Simulation summary

In experiments on NbTe4 (P4/mcc), a = 6.503, c = 6.833 Å (X-ray diffraction). NbTe4 [P4/mcc] was studied in PBEsol, where its unit-cell edge length a equals 6.487 angstrom, its lattice parameter c equals 6.787 angstrom, its crystal density equals 7.015 g/cc, its average nearest-neighbor distance ⟨dNN⟩ equals 2.868 angstrom and its mean bond length at the Nb site for 8-fold coordination equals 2.868 angstrom.
Within r2SCAN, nitrogen incorporated on the carbon sublattice (next to 2 Si and 2 Sn) in Sn4Si4C5Ge3 [#6] (1 in 10) is found to have a unit-cell edge length a of 6.332 angstrom, a b lattice parameter of 3.501 angstrom, a lattice parameter c of 12.28 angstrom, an average distance from the impurity site to the 4 nearest atoms of 2.177 angstrom and a relative change in mean atomic volume of 0.234 %.
Within r2SCAN, tin incorporated on the niobium sublattice (site 4 of 5) in Zr2TaNb5N5 [#25] (1 in 10) is found to have a unit-cell edge length a of 4.395 angstrom, a b lattice parameter of 4.491 angstrom, a lattice parameter c of 8.808 angstrom, an average distance from the impurity site to the 4 nearest atoms of 2.332 angstrom and a relative change in mean atomic volume of 1.600 %.
ordered Hf0.2Zr0.8N [#71] was studied in PBEsol, where its unit-cell edge length a equals 3.208 angstrom, its b lattice parameter equals 4.540 angstrom, its lattice parameter c equals 16.08 angstrom, its crystal density equals 8.697 g/cc, its average nearest-neighbor distance ⟨dNN⟩ equals 2.260 angstrom and its mean bond length at the Zr site for 6-fold coordination equals 2.277 angstrom.
Within r2SCAN, mercury incorporated on the lutetium sublattice in LuAl3O6 [#146] (1 in 4) is found to have a unit-cell edge length a of 4.998 angstrom, a lattice parameter c of 13.26 angstrom, an average distance from the impurity site to the 6 nearest atoms of 2.306 angstrom and a relative change in mean atomic volume of 0.544 %.
Within r2SCAN, indium incorporated on the magnesium sublattice (next to 10 Mg and 2 Sb) in Mg6CuSb [#38] (4.17% In) is found to have a unit-cell edge length a of 4.921 angstrom, a b lattice parameter of 6.206 angstrom, a lattice parameter c of 11.15 angstrom, an average distance from the impurity site to the 12 nearest atoms of 3.126 angstrom and a relative change in mean atomic volume of 0.045 %.
In the lab, PdSbTe (P213) shows a = 6.533 Å. Within PBE, PdSbTe [P213] is found to have a unit-cell edge length a of 6.637 angstrom, a crystal density of 8.082 g/cc, an average nearest-neighbor distance ⟨dNN⟩ of 2.741 angstrom and a minimum atomic pair distance r_min of 2.726 angstrom.
HgZnSSe [#156] was studied in PBEsol, where its unit-cell edge length a equals 4.064 angstrom and its lattice parameter c equals 6.683 angstrom.